Computed values

We ran DFT (r2SCAN) on Na3CeTi2Se6 [No. 12] and found that its magnetisation is 0.12 T and its spin polarisation at Fermi level is 100 %.
We ran DFT (r2SCAN) on Mg3ZnO4 [No. 221] and found that its distance to the next valence band is 0.00 eV.
Experiment gives SrSiN2 (P21/c) a band gap of 4.2 eV (powder, diffuse reflectance). When SrSiN2 [No. 33] is calculated with DFT (r2SCAN), the calculated least direct gap is 3.56 eV.
When bismuth triselenide [No. 11] is calculated with r²SCAN + spin-orbit coupling, the valence spin splitting is 0.00 meV, the valence spin splitting coefficient α is 0.00 eV Å, the conduction spin splitting is 0.00 meV and the conduction spin splitting coefficient α is 0.00 eV Å.
When C2H4N12 [No. 14] is calculated with r²SCAN+rVV10, the mean Bader basin volume (C) is 5.2 Å³, the mean Bader basin volume (H) is 3.0 Å³ and the mean Bader basin volume (N) is 13.0 Å³.
When Sr2MgH6 [No. 164] is calculated with DFT (r2SCAN), the distance to the next valence band is 0.29 eV.
When TiNbAs2 [P-3m1] is calculated with DFT (r2SCAN), the mean Bader charge (Ti) is 1.42 e, the mean Bader charge (Nb) is 1.24 e and the mean Bader charge (As) is -1.33 e.
When Mg3Rh2Ag [No. 123] is calculated with DFT (r2SCAN), the volume is 15.7 Å³ per atom.